PBE+D3(BJ) gives a 2D sheet of monoclinic Bi1 Sb1 Te3 (C2/m, No. 12) (2 layers) a mean distance to the nearest neighbour of 3.028 Å, a height between the outermost atoms of 17.56 Å and a mean spacing of the layers of 10.10 Å. DFT-PBE gives Fe substituting for Ga (4-fold site) in GaAlNAs (P3m1) (1 in 8) a density of states within about 0.4 eV of the Fermi level of 0.198 states/eV per atom, a spin polarisation near the Fermi level of -29.60 %, a net spin moment of the cell of 2.197 μB and a largest spin moment on one atom of 2.012 μB. HSE06@PBE predicts that a neutral missing O atom (site 3 of 3) in monoclinic Ge1 O6 Si2 (C2, No. 5) (36-atom cell) has a computed widest gap near the Fermi level of 5.821 eV and a computed gap between filled and empty levels of 5.821 eV. DFT (LDA) gives cubic Cd1 Li1 (001) (Fd-3m, No. 227) (11.3 Å film) a mean distance to the nearest neighbour of 2.778 Å, a distance between the film's outermost nuclei of 10.01 Å and a shortest distance between two atoms of 2.753 Å. PET-OMAD-S (machine-learned potential) gives hexagonal Al4 As1 P1 S3 (P-6m2, No. 187) an elastic constant C44 of 2.56 GPa and a highest zone-centre vibration of the computed cell of 396.4 cm⁻¹. HSE06@PBE predicts that ferroelectric orthorhombic HfO2 (100) (7.9 Å film) has a computed smallest direct gap of 5.864 eV. In the lab, bulk HfO2 (phase not stated) shows a smallest direct gap of 5.9 eV. DFT (LDA) gives the (110) facet of orthorhombic tridymite (SiO2) (C222_1, No. 20) (8.7 Å film) (remark: doubtful: it includes the strain energy of another functional's geometry) a surface energy of 1.0 J/m2. When SiO2 (amorphous) is measured, the mean surface energy is 0.26 J/m² (296 K, total surface energy, anhydrous, heat of solution). DFT (LDA) predicts that C substituting for N in a sheet of TiNI (1 in 8) has a work function of 5.5 eV. WC gives the (010) surface of Nb2AsP (Imm2) (8.5 Å film) a work function of 4.4 eV. DFT-PBE predicts that monoclinic Cd3 Se2 Te2 Zn1 (Cm, No. 8) has a formation energy of -0.5 eV/atom. DFT-PBE predicts that a neutral missing W atom in tetragonal WSi2 (under -2.4% of biaxial strain in the (001) plane, 27-atom cell) has a mean outward shift of the defect site's first shell of neighbours of -0.044 Å and a largest shift of a host atom of 0.064 Å. revPBE+D3(BJ) predicts that a neutral Al-on-Sb antisite in rhombohedral Al2 As1 Sb1 (R3m, No. 160) (28-atom cell, from the pure elements) (remark: doubtful: it includes the strain energy of another functional's geometry) has a formation energy of 2.7 eV. DFT (LDA) gives a sheet of CdI2-type FeBr2 (P-3m1) (4 layers) a net magnetic moment of 1.3 μB/atom. hybrid DFT (HSE06) gives the (11-20) surface of β-NaS (P63/mmc) (11.1 Å film) an ionization energy of 4.7 eV. DFT-PBEsol predicts that rhombohedral Al1 Ga1 O3 (11-20) (R3c, No. 161) (4.9 Å film) has an ionization energy of 6.8 eV. DFT-PBEsol predicts that Zn replacing Al (next to 8 Al, 1 Nb and 3 Ta) in monoclinic Al6 Nb1 Ta1 (C2/m, No. 12) (1 in 18) has a density of states within about 0.4 eV of the Fermi level of 0.211 states/eV per atom. PBE+D3(BJ) predicts that tetragonal Al3 Cu1 La1 (100) (I4mm, No. 107) (8.6 Å film) (remark: doubtful: it includes the strain energy of another functional's geometry) has a surface energy of 1.6 J/m2. DFT (LDA) gives a neutral Fe-on-Pd antisite in L12 Pd3Fe (Pm-3m, No. 221) (32-atom cell, Pd-rich) (remark: doubtful: it includes the strain energy of another functional's geometry) a formation energy of 0.5 eV. DFT-PBEsol predicts that WMoN2 (Imm2) has a density of states within about 0.2 eV of the Fermi level of 0.526 states/eV per atom and a mean Fermi velocity of 5.840 10⁵ m/s. MACE-MPA-0 (machine-learned potential) gives the (10-10) surface of wurtzite ZnSe (P63mc) (10.3 Å film) a surface energy of 0.3 J/m2. As measured, ZnSe (F-43m) has a surface energy of 0.6 J/m² ((110) face, fracture energy, fracture experiments). hybrid DFT (HSE06) gives monoclinic As4 Nb1 Ta1 (010) (Cm, No. 8) (10.1 Å film) a work function of 4.6 eV. PET-MAD-S 1.6+D3(BJ) (machine-learned potential) predicts that a sheet of InGaSSe (R3m) (1 layer) has a formation energy of -0.6 eV/atom. DFT-PBEsol gives the (11-20) surface of wurtzite SiGe (P63mc) (3.9 Å film, hydrogen-capped) an electron affinity of 2.6 eV. r2SCAN+D3(BJ) gives neutral interstitial Se in orthorhombic Bi1 I1 Se1 (Pnma, No. 62) (24-atom cell, from the pure elements) a formation energy of 1.5 eV. DFT-PBEsol gives α-quartz GeO2 (P3221) a volume of 14 Å³/atom. In the lab, it shows a volume of 13.53 Å³/atom (diffraction). DFT-PBEsol predicts that N replacing C in 211 MAX phase Zr2AlC (1 in 8) has a density of states within about 0.4 eV of the Fermi level of 0.391 states/eV per atom. MS2 predicts that cubic S2 Si1 (001) (Pa-3, No. 205) (11.4 Å film) (remark: doubtful: the cells may differ in a second way, such as a distortion that only some of them made, so their differences needn't come from the stated change) has a computed band gap of 2.4 eV. DFT-PBE gives SrSi2 (Fddd) (remark: doubtful) a density of states within about 0.4 eV of the Fermi level of 0.290 states/eV per atom. rev-vdW-DF2 gives a 2D sheet of alpha-GeSe (4 layers) (remark: doubtful) a cleavage energy of 0.5 J/m2. DFT-PBEsol predicts that a sheet of α-SnO (P4/nmm) (3 layers) has an ionization energy of 4.4 eV. In the lab, SnO (P4/nmm) shows an ionisation energy of 4.65 eV (film, p-type, measured in air, photoelectron spectroscopy in air). DFT (r2SCAN) predicts that a neutral missing Se atom (next to 3 Mg and 1 Zn) in trigonal Mg1 Se2 Zn1 (P3m1, No. 156) (36-atom cell, from the pure elements) (remark: doubtful: it includes the strain energy of another functional's geometry) has a formation energy of 4.3 eV. DFT (LDA) gives monoclinic Ag1 Cu1 Zr4 (100) (C2/m, No. 12) (11.4 Å film) a work function of 4.2 eV.